DFT results

monoclinic ReNiBiO6 (Cc) | r2SCAN+U | highest magnetic moment on any atom 1.67 Bohr magnetons | magnetic polarization J 0.00 T | energy change from FM to the most stable non-FM ordering -5 meV per magnetic atom
Sc2Cr4Al3C3 (C2/m) | r2SCAN | highest magnetic moment on any atom 1.36 Bohr magnetons | magnetic polarization J 0.00 T | modulus of the electron spin polarization P(E_F) 0.0 % | energy change from FM to the most stable non-FM ordering -33 meV per magnetic atom
orthorhombic Ni2Rb3F8 (Pmma) | r2SCAN+U | highest magnetic moment on any atom 1.70 Bohr magnetons | magnetic polarization J 0.00 T | energy change from FM to the most stable non-FM ordering -47 meV per magnetic atom
Cs2MnO3 (Cmcm) | r2SCAN+U | highest magnetic moment on any atom 2.63 Bohr magnetons | magnetic polarization J 0.00 T | energy change from FM to the most stable non-FM ordering -69.9 meV per magnetic atom
triclinic iron(III) phosphate (FePO4) (P-1) | r2SCAN+U | highest magnetic moment on any atom 3.91 Bohr magnetons | magnetic polarization J 0.00 T | energy change from FM to the most stable non-FM ordering -23 meV per magnetic atom [experiment: FePO4 (Pnma): ordered moment = 4.15 μB (for Fe, at 2 K, by neutron diffraction, on a powder)]
wurtzite manganese monoxide (P63mc) | r2SCAN+U | highest magnetic moment on any atom 4.01 Bohr magnetons | magnetic polarization J 0.00 T | energy change from FM to the most stable non-FM ordering -139 meV per magnetic atom [experiment: MnO (rhombohedrally distorted rocksalt, antiferromagnetic, Fm-3m): ordered moment = 4.55 μB (for Mn, 7.7 K, neutron powder diffraction)]
TiVPdSb3 (R3c) | r2SCAN | highest magnetic moment on any atom 2.15 Bohr magnetons | magnetic polarization J 0.21 T | modulus of the electron spin polarization P(E_F) 2 % | energy change from FM to the most stable non-FM ordering 10 meV per magnetic atom
tetragonal Eu2Rb2OTe2 (I4/mmm) | HSE06 | highest magnetic moment on any atom 6.79 Bohr magnetons | magnetic polarization J 0.69 T | energy change from FM to the most stable non-FM ordering 0.0 meV per magnetic atom
rhombohedral Fe3Mg4O7 (R-3m) | r2SCAN+rVV10 (remark: the magnetic order is undecided) | highest magnetic moment on any atom 3.51 Bohr magnetons | magnetic polarization J 1.06 T | modulus of the electron spin polarization P(E_F) 100 % | energy change from FM to the most stable non-FM ordering 0.0 meV per magnetic atom
rhombohedral TlRuS2O8 (R-3) | r2SCAN (remark: the magnetic order is undecided) | highest magnetic moment on any atom 0.64 Bohr magnetons | magnetic polarization J 0.00 T | energy change from FM to the most stable non-FM ordering 0.0 meV per magnetic atom
CeNiAs2 (P4/nmm) | r2SCAN | highest magnetic moment on any atom 0.76 Bohr magnetons | magnetic polarization J 0.01 T | modulus of the electron spin polarization P(E_F) 4 %
monoclinic CuAgGdI5 (P21) | r2SCAN | highest magnetic moment on any atom 7.00 Bohr magnetons | magnetic polarization J 0.28 T | energy change from FM to the most stable non-FM ordering 0.0 meV per magnetic atom
tetragonal RhCoSrSi2 (P4/nmm) | r2SCAN | highest magnetic moment on any atom 0.52 Bohr magnetons | magnetic polarization J 0.05 T | modulus of the electron spin polarization P(E_F) 20 % | energy change from FM to the most stable non-FM ordering 0.0 meV per magnetic atom
tetragonal manganese difluoride (MnF2) (I41/amd) | r2SCAN+U+rVV10 | highest magnetic moment on any atom 4.25 Bohr magnetons | magnetic polarization J 0.00 T | energy change from FM to the most stable non-FM ordering -14 meV per magnetic atom [experiment: MnF2 (rutile, P42/mnm): ordered moment = 5 μB (for Mn)]
tetragonal Mn2BaSi2 (I4/mmm) | r2SCAN+rVV10 | highest magnetic moment on any atom 3.80 Bohr magnetons | magnetic polarization J 0.00 T | modulus of the electron spin polarization P(E_F) 0.0 % | energy change from FM to the most stable non-FM ordering -176.2 meV per magnetic atom
tetragonal Mo2Y2O7 (I41/a) | r2SCAN+U | highest magnetic moment on any atom 1.15 Bohr magnetons